First-principles data

When orthorhombic ordered GaP0.4Sb0.6 (Imm2) is calculated with DFT (PBEsol), the enthalpy of formation is -0.2 eV per atom.
When orthorhombic BiNbZr6 (Amm2) is calculated with vdW-DF3-opt2, the D(E) averaged from about 0.4 eV below to about 0.4 eV above EF is 1.242 states/eV per atom.
When triclinic Ga2Cu3Au6 (P-1) is calculated with DFT (PBEsol), the theoretical electronic band gap is 0.0 eV.
We ran DFT (r2SCAN) on the (110) surface of ScSeS (P-1) (11.5 Å film) and found that its theoretical electronic band gap is 1.6 eV.
When cubic SnInAg (F-43m) is calculated with r2SCAN-L, the D(E) averaged from about 0.2 eV below to about 0.2 eV above EF is 0.416 states/eV per atom and the average Fermi velocity is 11.43 10⁵ m/s.
When a neutral interstitial H atom (H_i) in orthorhombic Nb5B2As (Fmmm) (32-atom cell, from the pure elements) is calculated with rev-vdW-DF2 (remark: doubtful: it includes the strain energy of another functional's geometry), the formation enthalpy is -0.6 eV.
We ran hybrid DFT (HSE06) on tetragonal ZnBa2 (I4/mcm) and found that its theoretical electronic band gap is 0.0 eV.
When a neutral missing Ti atom (v_Ti) (8-fold site) in hexagonal Ti5Ge3N (P63/mcm) (36-atom cell) is calculated with hybrid DFT (HSE06), the D(E) averaged from about 0.4 eV below to about 0.4 eV above EF is 0.439 states/eV per atom.
When monoclinic Sn2TaZrSe8 (P2/m) is calculated with r2SCAN+D3(BJ), the D(E) averaged from about 0.4 eV below to about 0.4 eV above EF is 0.222 states/eV per atom.
When the (100) surface of AgInGeO4 (I-4) (5.4 Å film) is calculated with DFT (LDA) (remark: doubtful: it includes the strain energy of another functional's geometry), the γ_surf is 0.9 J m-2.
When tetragonal InFeZr2 (110) (P4/mmm) (4.4 Å film) is calculated with hybrid DFT (HSE06) (remark: doubtful: it includes the strain energy of another functional's geometry), the γ_surf is 1.4 J m-2.
We ran PET-OMAD-S (machine-learned potential) on rhombohedral Sn2HfMg (R-3m) and found that its elastic modulus C44 is 36.11 GPa, its VRH Poisson's ratio is 0.286, its isotropic aggregate VP is 3.877 km/s, its transverse elastic wave velocity in the polycrystal is 2.122 km/s and its θD from elastic constants is 251.6 K.
When rhombohedral In7Au2Ba3 (R-3m) is calculated with DFT (PBEsol), the mean atomic volume is 27 Å³/atom.
We ran r2SCAN+rVV10 on trigonal NiSrTeO6 (P312) and found that its mean atomic volume is 13 Å³/atom.
When triclinic MoTi4Zr2N7 (P-1) is calculated with DFT (r2SCAN), the D(E) averaged from about 0.4 eV below to about 0.4 eV above EF is 0.433 states/eV per atom.
When a neutral missing Sb atom (v_Sb) (3-fold site) in trigonal InSb2Se3 (P-3m1) (48-atom cell) is calculated with r2SCAN+D3(BJ) (remark: doubtful: the moment doesn't fit the electron count, so bands are partly filled on this k-mesh), the M_tot per cell is 1.219 μ_B and the maximum spin magnetic moment on a single atom is 0.155 μ_B.
We ran DFT (LDA) on a nanosheet of hexagonal TiTe2 (P63mc) (4 layers) and found that its workfunction is 5.1 eV. Experiment gives TiTe2 (1T-CdI2 type, P-3m1) a work function of 5.5 eV ((001) face, very-low-energy electron diffraction).
We ran DFT (r2SCAN) on monoclinic Ga5N3As2 (C2) and found that its mean atomic volume is 15 Å³/atom.
We ran hybrid DFT (HSE06) on a neutral Ge vacancy in SrMgGaGe2 (I-4m2) (25-atom cell) and found that its D(E) averaged from about 0.4 eV below to about 0.4 eV above EF is 0.223 states/eV per atom.
When a neutral missing Pb atom (v_Pb) (site 2 of 4) in orthorhombic ordered PbS0.125Se0.875 (Pmmm) (32-atom cell, from the pure elements) is calculated with DFT (r2SCAN) (remark: doubtful), the formation enthalpy is 2.3 eV.
We ran DFT (r2SCAN) on a substitutional S impurity at the C site (S_C) (site 3 of 3) in rhombohedral Ti8C5 (R-3m) (1 in 10) and found that its lattice parameter a is 6.182 angstrom, its length of lattice vector c is 14.92 angstrom, its avg. dopant–NN distance (6 neighbors) is 2.277 angstrom and its per-atom volume change ΔV/V0 is 2.629 %.
When monoclinic GaIn3TeSe3 (Pm) is calculated with MVS, the hole effective mass mh* harmonically averaged over directions is 0.361 m_e.
When tetragonal Co2CaBP (100) (I4mm) (7.2 Å film) is calculated with DFT (LDA) (remark: doubtful: it includes the strain energy of another functional's geometry), the γ_surf is 2.1 J m-2.
When monoclinic In2Au3Pd (001) (C2/m) (8.9 Å film) is calculated with DFT (r2SCAN) (remark: doubtful: it includes the strain energy of another functional's geometry), the γ_surf is 0.7 J m-2.